Computed values

compound & symmetry & system & theory & remark & result & expt. \\
\hline
Bi3Se4Br & C2/m & - & PBE & - & mean electron effective mass 0.41 electron masses & - \\
HfZr3S2Se6 & Pm & uniaxial strain ∥ [010]: -3% & GFN1-xTB (tight binding) & doubtful: it relaxed to a cell whose proportions differ from the given one's by over 8% & calculated band gap 0.13 eV & - \\
ordered In0.5Al0.5P & P-4m2 & - & PET-OMat-S+D3(BJ) (machine-learned potential) & - & volume 22.7 Å³ per atom & - \\
hexagonal Gd2O3 & P-3m1 & - & PBEsol & - & volume 13.9 Å³ per atom & Gd2O3 (Ia-3): volume = 15.70 Å³/atom (diffraction) \\
Au2Ge2Se5 & P-3m1 & - & PBE & - & formation energy -0.05 eV per atom & - \\
Ra2SrP2O8 & R-3m & - & PET-MAD-S 1.6 (machine-learned potential) & - & lowest optical phonon at the zone centre (negative if imaginary) -54.38 cm⁻¹ & - \\
Ba3ZrTi2O9 & P-3m1 & +3% shear strain between [0001] and [1-100] & rigid-ion Morse (force field) & - & energy relative to the unstrained cell 3.052 meV/atom; shear stress 2.436 GPa & - \\
AlBiO3 & R-3 & under biaxial strain of +1.2% in the (0001) plane & PBEsol+D3 & doubtful: it relaxed to a cell whose proportions differ from the given one's by over 8% & energy relative to the unstrained cell 1.776 meV/atom; mean in-plane stress, positive in tension 1.784 GPa & - \\